Simulation summary

HSE06@PBE predicts that NaSbN2 (space group R-3m, rhombohedral) has a calculated direct gap Eg,dir of 3.074 eV.

PBE+D3(BJ) predicts that CdI2 (space group R-3m) has a calculated density of 5.693 g cm⁻³, a mean NN distance of 2.998 Å, a lattice parameter along the a axis of 4.242 Å, a lattice parameter c of 20.56 Å and a mean I-site bond distance (CN = 3) of 2.998 Å. Experiment gives CdI2 (α, hexagonal) a density of 5.67 g/cm³ (303 K).

PET-OMat-S (machine-learned potential) predicts that LiScS2 (space group R-3m, rhombohedral) (at 4 GPa) has a Tr(κL)/3 at 300 K of 6.331 W/m·K, an in-plane (⊥ c) lattice thermal conductivity at 300 K of 7.894 W/m·K, a lattice thermal conductivity κL along c at 300 K of 3.203 W/m·K and an average κL at 300 K (isotopically pure) of 6.374 W/m·K.

optB86b-vdW gives berndtite (SnS2) (space group P-3m1, trigonal) (+2% biaxial strain in the (0001) plane, other dimensions held) an electron effective mass m* of 0.42 m₀.

LDA (VWN) gives Cu2O (space group Pn-3m) (-0.5% biaxial strain in the (001) plane) an electron effective mass m* of 0.95 m₀. In experiments on unstrained Cu2O (cuprite, Pn-3m), the electron mass is 0.99 m_e (polaron mass, uncorrected).

DFT-PBE gives rock salt TiC an average volume per atom of 10.2 Å³ per atom. As measured, it has a volume of 10.13 Å³/atom (diffraction).

DFT-PBE predicts that tetragonal MgF2 has an average volume per atom of 11.3 Å³ per atom. In the lab, MgF2 (P42/mnm) shows a volume of 10.88 Å³/atom (diffraction).

DFT (LDA) gives YScGa2N4 (space group P4mm, tetragonal) (on the lattice of YScIn2N4) (remark: doubtful: the gap is so narrow that the bands may be inverted) a harmonic mean of the directional hole effective masses of 0.227 m₀.

GFN1-xTB (tight binding) predicts that wurtzite SiC (at 3 GPa) (remark: without LO-TO splitting) has an ω_max(Γ) of 728 cm-1. Experiment gives SiC (3-layer polytype, F-43m) at ambient pressure a highest zone-centre phonon of 795 cm⁻¹ (Raman).

PET-OMAD-S (machine-learned potential) gives MoZr2C2N (space group P3m1, trigonal) an average volume per atom of 11.5 Å³ per atom.

DFT-PBE gives Cu3Au-type PtCu3 (+2.4% uniaxial strain along [001]) a mean density of states in a window of roughly ±0.2 eV centred on EF of 0.443 states/eV per atom and an average vF of 5.174 10⁵ m/s.

DFT-PBEsol predicts that ordered Zr0.25Ti0.75C (space group Pm-3m, cubic) has a mean density of states in a window of roughly ±0.4 eV centred on EF of 0.166 states/eV per atom, a Hill shear modulus of 179.8 GPa, a Hill Young's modulus EH of 435.7 GPa, a frequency of the highest optical mode at Γ in the computed cell of 675.7 cm-1, a ZrC–TiC mixing energy (Fm-3m endmembers as reference) of 80.86 meV per atom and a Hill-averaged Poisson ratio of 0.212.

CHGNet 0.3.0 (machine-learned potential) predicts that hcp Ag (space group P63/mmc) (+3% uniaxial strain along [1-100]) has an E_strain of 2.514 meV per atom and an axial stress under uniaxial loading (tensile positive) of 1.496 GPa.

DFT-PBEsol predicts that MgCu2-type BaRh2 (remark: doubtful) has a calculated density of 9.750 g cm⁻³.

PET-MAD-S 1.6 (machine-learned potential) gives kotulskite (PdTe) (-0.75% biaxial strain in the (0001) plane) an average volume per atom of 21.8 Å³ per atom. Measurements on unstrained PdTe (P63/mmc) find a volume of 21.17 Å³/atom (diffraction).

DFT-r2SCAN gives AgI (space group F-43m, cubic) a harmonic mean of the directional hole effective masses of 0.465 m₀.

PET-OMat-S (machine-learned potential) gives Ga2AlPSb2 (space group I-4m2, tetragonal) a C44 of 40.34 GPa, a Hill-averaged Poisson ratio of 0.242, a calculated Vickers hardness (empirical relation) of 4.931 GPa, an aggregate compressional wave velocity VP of 4.599 km s⁻¹, a polycrystalline transverse sound velocity of 2.682 km s⁻¹ and a Debye temperature from elastic wave velocities of 295.7 K.

PET-OMAD-S (machine-learned potential) gives antifluorite Na2Se (space group Fm-3m, cubic) (+0.5% biaxial strain in the (111) plane) a Tr(κL)/3 at 300 K of 3.256 W/m·K, an in-plane (⊥ c) lattice thermal conductivity at 300 K of 3.205 W/m·K, a lattice thermal conductivity κL along c at 300 K of 3.357 W/m·K and an average κL at 300 K (isotopically pure) of 3.284 W/m·K.

TPSS predicts that GaBNP (space group P3m1, trigonal) (+1.2% biaxial strain in the (0001) plane) has a harmonic mean of the directional hole effective masses of 0.384 m₀, an E_strain of 3.899 meV per atom and a ⟨σ∥⟩ (tension positive) of 4.667 GPa.

DFT (LDA) gives TiMo3 (space group P4/mmm) an average volume per atom of 15.0 Å³ per atom.

DFT-PBE predicts that bcc Cr has an average volume per atom of 11.5 Å³ per atom. In experiments on it, the volume is 11.99 Å³/atom (diffraction).

DFT-PBEsol predicts that ordered Cd0.5Hg0.5S (space group Cm, monoclinic) has an E_form of -0.39 eV atom⁻¹.

DFT-PBEsol predicts that BaS3 (space group P-421m) (-1% biaxial strain in the (110) plane) has a lattice parameter along the a axis of 6.787 Å, a lattice parameter c of 4.068 Å, a calculated density of 4.139 g cm⁻³, a mean NN distance of 2.353 Å, a shortest bond length from Ba to its first coordination sphere of 3.169 Å and a d_max from Ba to its first coordination shell of 3.498 Å. In experiments on unstrained BaS3 (P-421m), a = 6.871, c = 4.168 Å (single crystal, X-ray diffraction) and the density is 3.94 g/cm³ (single crystal, X-ray density, X-ray diffraction).

DFT-PBEsol predicts that wurtzite BAs (space group P63mc) has an electron effective mass m* of 0.31 m₀.